Q: What does DFT-PBEsol give for In5AsSb4 in R-3m?
A: The average volume per atom is 27 Å³ per atom.

Q: What does SG4 give for SnPtSe4 in Imma?
A: The average volume per atom is 25 Å³ per atom.

Experimentally, KAuSe (Cmcm) has a volume of 29.27 Å³/atom (diffraction).
Q: What does BEEF-vdW give for KAuSe in Cmcm?
A: The average volume per atom is 33 Å³ per atom.

Q: What does vdW-DF2 give for TiCl2 in Fmm2?
A: The average volume per atom is 21 Å³ per atom.

Q: What does PET-MAD-S 1.6+D3(BJ) (machine-learned potential) give for TiSn3SSe7 in P3m1 ((0001)-plane biaxial strain: +1.5%)?
A: The average volume per atom is 25 Å³ per atom.

Q: What does DFT-HSE06 give for Sr2BiSbO2S3 in P-1 (ordering with P-1 symmetry, 60% of pairs unlike)?
A: The average volume per atom is 23 Å³ per atom.

When C9H5N (P-1) at ambient pressure is measured, the volume is 11.28 Å³/atom (120 K, diffraction).
Q: What does rVV10 give for C9H5N in P-1 (at 0.5 GPa)?
A: The average volume per atom is 10 Å³ per atom.

Task: estimate the DFT-r2SCAN result for Li2TlGaSe4 in I-42m.
Answer: average volume per atom 25 Å³ per atom

Task: estimate the DFT-PBEsol result for CaMg5Se6 in C2/m.
Answer: average volume per atom 21 Å³ per atom

Q: What does DFT-r2SCAN give for CoGaAl2 in Cmcm?
A: The average volume per atom is 14 Å³ per atom.

Q: What does DFT-r2SCAN give for SrMnP in P4/nmm (remark: doubtful)?
A: The average volume per atom is 23 Å³ per atom.

Task: estimate the DFT-r2SCAN result for In4Al3As4Bi3 in R3m.
Answer: average volume per atom 30 Å³ per atom

In the lab, unstrained InSb (F-43m) shows a volume of 34.12 Å³/atom (diffraction).
Q: What does DFT-HSE06 give for InSb in Pmna ([001] axis strained uniaxially by -3%)?
A: The average volume per atom is 28 Å³ per atom.

Q: What does SevenNet-l3i5 (machine-learned potential) give for Ti2NbWCo4Al4 in Cm?
A: The average volume per atom is 14 Å³ per atom.

Q: What does rMS-RPBEl give for Cu8Ru in I4/mmm?
A: The average volume per atom is 12 Å³ per atom.

Task: estimate the PET-OMAD-S (machine-learned potential) result for RbAlP in C2/m ([010] axis strained uniaxially by -1.6%).
Answer: average volume per atom 25 Å³ per atom

Experimentally, In7Te10 (R32) at ambient pressure has a volume of 35.52 Å³/atom (diffraction).
Task: estimate the DFT-PBEsol result for In7Te10 in R32 (at 3 GPa).
Answer: average volume per atom 32 Å³ per atom

Task: estimate the MS2 result for ThRhAs in F-43m.
Answer: average volume per atom 22 Å³ per atom

Q: What does DFT-r2SCAN give for Pb3ZrTi2O9 in P4/mmm (at p = 1.5 GPa)?
A: The average volume per atom is 13 Å³ per atom.

Task: estimate the DFT-HSE06 result for Ce4Pt3GeIn2 in Amm2.
Answer: average volume per atom 23 Å³ per atom

In experiments on PdTe (P63/mmc), the volume is 21.17 Å³/atom (diffraction).
Q: What does DFT-r2SCAN give for kotulskite (PdTe) in P63/mmc?
A: The average volume per atom is 22 Å³ per atom.

Task: estimate the DFT-r2SCAN result for PtAuPb2 in R-3m.
Answer: average volume per atom 24 Å³ per atom

Task: estimate the r2SCAN+D3(BJ) result for SrBi2S4 in R-3m.
Answer: average volume per atom 26 Å³ per atom

Q: What does DFT-PBEsol give for TaMo6Cr in C2/m (C2/m ordering)?
A: The average volume per atom is 15 Å³ per atom.